Calculated properties

Formula & Space group & Case & Theory & Remark & Result & experiment \\
\hline
orthorhombic PbTlF₃ & No. 62 & (101) slab & r²SCAN+rVV10 & - & surface energy σ 0.16 J/m^2 & - \\
TeO2 & Fdd2 & - & HSE06 hybrid DFT & without LO-TO splitting & ω_max(Γ) 803 cm⁻¹ & TeO2 (P43212): highest zone-centre phonon 786 cm⁻¹ (single crystal, 85 K, Raman scattering) \\
orthorhombic Mg₂SeS & No. 33 & - & r2SCAN meta-GGA & - & density ρ 2.71 g/cc; E_hull (compound itself excluded from the hull) 14 meV per atom; E_coh per atom 3.79 eV/atom & - \\
trigonal CdGe₄Te₄Se & No. 156 & - & r²SCANh & - & calculated bandgap energy 1.24 eV & - \\
monoclinic Pt₂Pd₂Ni₄Zn₃CdO₁₆ & No. 5 & - & Slack's formula on r²SCAN+U's elastic constants & - & κ_lat at 300 K from Slack's equation 1.7 W/(m·K) & - \\
hexagonal BiSnIn & No. 194 & (0001) slab & r²SCAN+rVV10 & - & surface energy σ 0.53 J/m^2 & - \\
tetragonal BaSbF₅ & No. 129 & - & r²SCAN+rVV10 & - & incompressibility 30 GPa & - \\
cubic NiNb & No. 227 & (110) slab, ISPIN = 1 & r2SCAN meta-GGA & - & surface energy σ 2.50 J/m^2 & - \\
rhombohedral MoS₂ & No. 166 & - & r²SCAN+rVV10 & - & net magnetization 0.00 μ_B/atom & - \\
cubic Ni₈FeHo₇Sb₈ & No. 216 & - & r2SCAN meta-GGA & - & rigidity modulus 61 GPa; elastic modulus 153 GPa & - \\
monoclinic Ni₄TiHf₃Ge₄ & No. 6 & - & r2SCAN meta-GGA & - & density ρ 10.37 g/cc; E_hull (compound itself excluded from the hull) 44 meV per atom; E_coh per atom 5.57 eV/atom; D(EF) 0.12 per eV per atom & - \\
Sr2AuSi3 & P6/mmm & - & r2SCAN meta-GGA & - & net magnetization 0.00 μ_B/atom & - \\
pyrite PtP₂ & - & (201) slab & r2SCAN meta-GGA & may be polar & surface energy σ 1.97 J/m^2 & - \\
cubic Ir₁₆Y₄Ca₃Na & No. 215 & - & r2SCAN meta-GGA & - & formation enthalpy -0.65 eV/atom & - \\
orthorhombic GaRa₃N₃ & No. 63 & - & r2SCAN meta-GGA & - & density ρ 7.90 g/cc; E_hull (compound itself excluded from the hull) 75 meV per atom; E_coh per atom 3.52 eV/atom & - \\
trigonal MgCaLiSbTe & No. 156 & - & r²SCAN with the gap of HSE06, with independent particles & - & n_max at 532 nm 3.22 & - \\